Calculated properties

tetragonal zircon BiVO4, cadmium replacing bismuth (Cd_Bi), substituted fraction x = 1/6 by PBEsol → calculated widest gap in the density of states around EF 2.271 eV, calculated energy separation between the highest filled and lowest empty states 0.000 eV
Y2Rh2Zn (Immm), (010) facet, 11.6 Å thick film by HSE06 → average DOS within approximately ±0.2 eV of the Fermi level 0.377 states/eV per atom
AgTaO3 (Pm-3m) by HSE06 → atomic volume 12.4 Å3/atom [expt.: AgTaO3 (R3c): volume = 12.10 Å³/atom (diffraction)]
Chevrel-phase EuMo6Se8, neutral selenium-on-molybdenum antisite (Se_Mo), periodic cell with 30 atoms by PBEsol → average DOS within approximately ±0.4 eV of the Fermi level 0.796 states/eV per atom, degree of spin polarisation around EF 49.42 %, total magnetization of the cell 13.15 μ_B, maximum local spin moment 6.660 μ_B